1. tetragonal CaCs$_{2}$F$_{2}$H$_{2}$ (space group I4/mmm), at a pressure of 4 GPa: HSE cell volume per atom 20 Å³/atom
2. SrZnSbH (space group P3m1): HSE cell volume per atom 22 Å³/atom
3. MnFePt2Ni4 (space group C222): r2SCAN+rVV10 cell volume per atom 12 Å³/atom
4. trigonal S$_{2}$Se$_{4}$SnZr$_{2}$ (space group P3m1), +2.4% uniaxial deformation along [11$\bar{2}$0]: DFT-LDA cell volume per atom 23 Å³/atom
5. monoclinic AsClSe (space group C2/m), at a pressure of 3 GPa: rVV10 cell volume per atom 23 Å³/atom
6. KCoSe2 (space group R3m): mBEEF cell volume per atom 21 Å³/atom
7. monoclinic Cd$_{2}$MgSeTe$_{2}$ (space group Cm), at a pressure of 2 GPa: r²SCAN cell volume per atom 31 Å³/atom
8. 1T-HfS$_{2}$: r2SCAN+rVV10 cell volume per atom 22 Å³/atom
9. PdPtAgGa (space group I4/mmm): MACE-MPA-0 (machine-learned potential) cell volume per atom 16 Å³/atom
10. tetragonal B$_{4}$C$_{4}$CaSr (space group I422): PBEsol+D3 cell volume per atom 11 Å³/atom
11. LuMgNO (space group P4/mmm), +2% biaxial strain in the (110) plane: rev-vdW-DF2 cell volume per atom 12 Å³/atom
12. trigonal CdO (space group P3m1): PET-MAD-S 1.6 (machine-learned potential) cell volume per atom 16 Å³/atom; vs observed: CdO (Fm-3m): volume = 12.94 Å³/atom (diffraction)